Calculated properties

PBEsol gives Ge5SnSTeSe4 [Cm] a volume per atom of 23.0 Å3/atom.
PBEsol gives CaGe4O9 [C2] a volume per atom of 12.1 Å3/atom.
r2SCAN+D3(BJ) gives Sb2Ga2SSe5 [Cm] a volume per atom of 24.3 Å3/atom.
PBEsol predicts that InAuSn [I4/mmm] has a volume per atom of 22.6 Å3/atom.
r2SCAN gives PdInSn [P4mm] (at 4 gigapascals) a volume per atom of 20.2 Å3/atom.
PET-OMat-S (machine-learned potential) predicts that CoNiPt2 [Pmmm] (Pmmm configuration, 17% heteroatomic pairs) has a volume per atom of 13.4 Å3/atom.
rev-vdW-DF2 gives MgTe (magnesium telluride) [P-3m1] a volume per atom of 33.1 Å3/atom. Experiment gives MgTe (P63mc) a volume of 33.00 Å³/atom (diffraction).
r2SCAN gives Ca2HfBiO6 [R3] (+2% uniaxial deformation along [1-100]) a volume per atom of 14.1 Å3/atom.
SevenNet-l3i5 (machine-learned potential) predicts that Mg3HgZnS5 [R3m] (+0.5% biaxial strain in the (11-20) plane) has a volume per atom of 23.4 Å3/atom.
GFN1-xTB (tight binding) predicts that AlGa3N4 [Pmm2] has a volume per atom of 12.8 Å3/atom.
rMS-RPBEl predicts that LuZrN2 [P4/mmm] has a volume per atom of 12.7 Å3/atom.
MS0 gives anatase TiO2 [I41/amd] (-1% uniaxial strain along [100]) a volume per atom of 11.5 Å3/atom. In experiments on unstrained TiO2 (I41/amd), the volume is 12.01 Å³/atom (diffraction).